r2SCAN+rVV10 predicts that strontium hafnium sulfide [C2/m] has an absolute value of eQV_zz/h at the hafnium nucleus of 300 MHz and a highest Hf NQR frequency of 59.8 MHz.
r²SCAN gives AsCeLaO₂ [I4mm] an absolute value of eQV_zz/h at the arsenic nucleus of 39.7 MHz, a highest As NQR frequency of 19.9 MHz, a V_zz at the O nucleus of -1.05 ×10²¹ V/m², an O quadrupolar asymmetry parameter η_Q of 0.56, an absolute value of eQV_zz/h at the oxygen nucleus of 0.652 MHz and a highest O NQR frequency of 0.185 MHz.
r²SCAN predicts that GeNiZr [Pnma] has an absolute value of eQV_zz/h at the nickel nucleus of 7.69 MHz, a highest Ni NQR frequency of 4.38 MHz, a V_zz at the Ge nucleus of 6.27 ×10²¹ V/m², a Ge quadrupolar asymmetry parameter η_Q of 0.06, an absolute value of eQV_zz/h at the germanium nucleus of 29.7 MHz and a highest Ge NQR frequency of 4.96 MHz.
r²SCAN gives VMnRu2 [P4/mmm] an absolute value of eQV_zz/h at the manganese nucleus of 9.79 MHz, a highest Mn NQR frequency of 2.91 MHz, a V_zz at the Ru nucleus of -2.31 ×10²¹ V/m², a Ru quadrupolar asymmetry parameter η_Q of 0.42, an absolute value of eQV_zz/h at the ruthenium nucleus of 25.7 MHz and a highest Ru NQR frequency of 7.46 MHz.
r²SCAN gives GaTi₂Zn₂ [Cmmm] an absolute value of eQV_zz/h at the zinc nucleus of 11.2 MHz, a highest Zn NQR frequency of 3.02 MHz, a V_zz at the Ga nucleus of -8.91 ×10²¹ V/m², a Ga quadrupolar asymmetry parameter η_Q of 0.07, an absolute value of eQV_zz/h at the gallium nucleus of 36.8 MHz and a highest Ga NQR frequency of 18.4 MHz.
r²SCAN gives Bi₂Mn₃O₂Sr₂ [I4/mmm] an absolute value of eQV_zz/h at the bismuth nucleus of 63.6 MHz, a highest Bi NQR frequency of 10.6 MHz, a V_zz at the O nucleus of 3.76 ×10²¹ V/m², an O quadrupolar asymmetry parameter η_Q of 0.53, an absolute value of eQV_zz/h at the oxygen nucleus of 2.33 MHz and a highest O NQR frequency of 0.666 MHz.
r²SCAN predicts that Al₃RhY₂ [P6₃/mmc] has an absolute value of eQV_zz/h at the aluminum nucleus of 6.05 MHz and a highest Al NQR frequency of 1.78 MHz.
r2SCAN+rVV10 predicts that Bi₂GaK₃ [Ibam] has an absolute value of eQV_zz/h at the bismuth nucleus of 563 MHz and a highest Bi NQR frequency of 92.4 MHz.
r2SCAN+rVV10 gives C12H24CaCl2N6O7 [C2] an absolute value of eQV_zz/h at the chlorine nucleus of 4.69 MHz and a highest Cl NQR frequency of 2.64 MHz.
r²SCAN predicts that GeMgPt₆ [P4/mmm] has an absolute value of eQV_zz/h at the germanium nucleus of 1.60 MHz and a highest Ge NQR frequency of 0.266 MHz.
r²SCAN gives Hf₂N₆TaTi₃ [C2/m] an absolute value of eQV_zz/h at the tantalum nucleus of 43.7 MHz and a highest Ta NQR frequency of 8.73 MHz.
r2SCAN+rVV10 predicts that C₁₈H₃₂Cl₂N₂O₄ [P1̄] has an absolute value of eQV_zz/h at the chlorine nucleus of 68.7 MHz and a highest Cl NQR frequency of 34.4 MHz.
r2SCAN+U gives CrGa₂NiO₆ [C2/c] an absolute value of eQV_zz/h at the gallium nucleus of 15.7 MHz, a highest Ga NQR frequency of 8.23 MHz, a V_zz at the Cr nucleus of 6.94 ×10²¹ V/m², a Cr quadrupolar asymmetry parameter η_Q of 0.43, an absolute value of eQV_zz/h at the chromium nucleus of 25.2 MHz and a highest Cr NQR frequency of 13.0 MHz.
r²SCAN predicts that CrLiS₂ [P3̄m1] has an absolute value of eQV_zz/h at the chromium nucleus of 1.24 MHz, a highest Cr NQR frequency of 0.636 MHz, a V_zz at the S nucleus of -1.60 ×10²¹ V/m², a S quadrupolar asymmetry parameter η_Q of 0.02, an absolute value of eQV_zz/h at the sulfur nucleus of 2.69 MHz and a highest S NQR frequency of 1.34 MHz.
r²SCAN predicts that Ga₂MgSc₂ [P4/mbm] has an absolute value of eQV_zz/h at the magnesium nucleus of 2.78 MHz, a highest Mg NQR frequency of 0.833 MHz, a V_zz at the Ga nucleus of 2.02 ×10²¹ V/m², a Ga quadrupolar asymmetry parameter η_Q of 0.36, an absolute value of eQV_zz/h at the gallium nucleus of 8.36 MHz and a highest Ga NQR frequency of 4.27 MHz.
r²SCAN predicts that Au₆Ge₂Zn [C2/m] has an absolute value of eQV_zz/h at the germanium nucleus of 24.9 MHz and a highest Ge NQR frequency of 3.87 MHz.
r²SCAN gives LaPt4Ga2Al [R-3m] an absolute value of eQV_zz/h at the gallium nucleus of 31.5 MHz, a highest Ga NQR frequency of 15.7 MHz and a V_zz at the Al nucleus of -0.03 ×10²¹ V/m².
r2SCAN+rVV10 gives BaCaClP [R3m] an absolute value of eQV_zz/h at the chlorine nucleus of 3.72 MHz and a highest Cl NQR frequency of 1.86 MHz.
r2SCAN+rVV10 gives C₇H₁₈Br₂N₄OPdS [P1̄] an absolute value of eQV_zz/h at the sulfur nucleus of 33.5 MHz and a highest S NQR frequency of 17.1 MHz.
r2SCAN+rVV10 predicts that C₂₀H₂₈CuNa₂O₂₆ [C2/m] has an absolute value of eQV_zz/h at the copper nucleus of 125 MHz and a highest Cu NQR frequency of 63.9 MHz.
r²SCAN gives MnS₃Ti [R3̄] an absolute value of eQV_zz/h at the titanium nucleus of 1.50 MHz, a highest Ti NQR frequency of 0.322 MHz, a V_zz at the S nucleus of -3.46 ×10²¹ V/m², a S quadrupolar asymmetry parameter η_Q of 0.31, an absolute value of eQV_zz/h at the sulfur nucleus of 5.80 MHz and a highest S NQR frequency of 2.95 MHz.
r²SCAN predicts that tetragonal zircon BiVO4 [I41/amd] has an absolute value of eQV_zz/h at the vanadium nucleus of 3.95 MHz, a highest V NQR frequency of 0.847 MHz, a V_zz at the O nucleus of -3.32 ×10²¹ V/m², an O quadrupolar asymmetry parameter η_Q of 0.56, an absolute value of eQV_zz/h at the oxygen nucleus of 2.06 MHz and a highest O NQR frequency of 0.585 MHz. When BiVO4 (C2/c) is measured, the quadrupole coupling is 4.97 MHz (for V, for ⁵¹V, by solid-state nuclear magnetic resonance, on a polycrystal).
r²SCAN predicts that CaO₄₈P₁₂SrZr₈ [P1̄] has an absolute value of eQV_zz/h at the calcium nucleus of 4.53 MHz and a highest Ca NQR frequency of 0.970 MHz.
r2SCAN+U gives FeLa₂LiO₆ [R3̄] an absolute value of eQV_zz/h at the lanthanum nucleus of 21.6 MHz, a highest La NQR frequency of 4.63 MHz, a V_zz at the Fe nucleus of 0.23 ×10²¹ V/m², a Fe quadrupolar asymmetry parameter η_Q of 0.21, a V_zz at the O nucleus of 8.10 ×10²¹ V/m² and an O quadrupolar asymmetry parameter η_Q of 0.12.